First-principles data

GGA-PBEsol run on hexagonal NaBeSb (No. 194) finished: lowest optical phonon frequency at Γ (imaginary shown as negative) = 48.90 cm^-1
r²SCAN run on NbWS4, sheet, +2.4% biaxial strain in its plane (remark: without LO-TO splitting) finished: highest optical phonon frequency at Γ = 392 cm^-1
GGA-PBE run on CsCl-type AlIr (remark: doubtful) finished: N(E) within ~0.2 eV of E_F = 0.286 states/eV per atom
GGA-PBEsol run on tetragonal Sr₂HfTiO₆ (No. 87) finished: E_f = -3.39 eV atom⁻¹
GGA-PBEsol run on AuCu3-type ScIn₃ (No. 221) finished: atomic volume = 22.1 Å³ per atom; vs expt.: volume 22.18 Å³/atom (diffraction)
GGA-PBEsol run on trigonal MgZn₅O₆ (No. 156), (0001) plane strained biaxially by +2% (remark: doubtful: the differences between the cells may be largely numerical noise or rounding) finished: m_e* = 0.17 m_0
GGA-PBEsol run on TiVMnFe (P4mm) finished: average Fermi velocity = 3.518 10⁵ m/s
PBEsol+D3(BJ) run on hexagonal strontium digallide (No. 191) finished: E_f = -0.53 eV atom⁻¹
PET-OMAD-S (machine-learned potential) run on TaNbP2 (P-6) finished: polycrystalline shear modulus in the Voigt-Reuss-Hill approximation = 43.90 GPa, Hill-averaged Young's modulus = 119.5 GPa, elastic tensor component C11 = 170.7 GPa, elastic tensor component C12 = 133.4 GPa, elastic tensor component C13 = 107.2 GPa, elastic tensor component C33 = 267.6 GPa
GGA-PBE run on monoclinic SnSiO₄ (No. 3), (001) plane strained biaxially by +2% finished: largest Si–ligand distance in the first coordination shell = 1.653 Å, strain along the (001) plane normal = -0.961 %
PBE+D3(BJ) run on tetragonal Pb₉TiO₁₁ (No. 75), ε_biax = -2.25% in the (001) plane, all other strains zero finished: calculated direct band gap = 1.762 eV
GGA-PBEsol run on cubic Ru₃O₄ (No. 227) finished: atomic volume = 11.1 Å³ per atom
GGA-PBE run on Ba2AlVO6 (P4/mmm) finished: a-axis lattice constant = 3.931 Å, cell length c = 8.056 Å, ρ = 5.982 g/cm³, mean nearest-neighbour distance = 2.097 Å
GGA-PBE run on orthorhombic Hf₂SnGeO₈ (No. 71) finished: hole effective mass m_h* harmonically averaged over directions = 1.735 m_0
GGA-PBEsol run on Si2GeC (Cm), -1% uniaxial strain along [010] finished: largest C–ligand distance in the first coordination shell = 2.019 Å, average Poisson strain = 0.316 %
CHGNet 0.3.0 (machine-learned potential) run on monoclinic barium titanate (No. 6), (001) plane strained biaxially by +1.5% finished: atomic volume = 13.6 Å³ per atom; vs expt.: unstrained BaTiO3 (R3m): volume 12.83 Å³/atom (diffraction)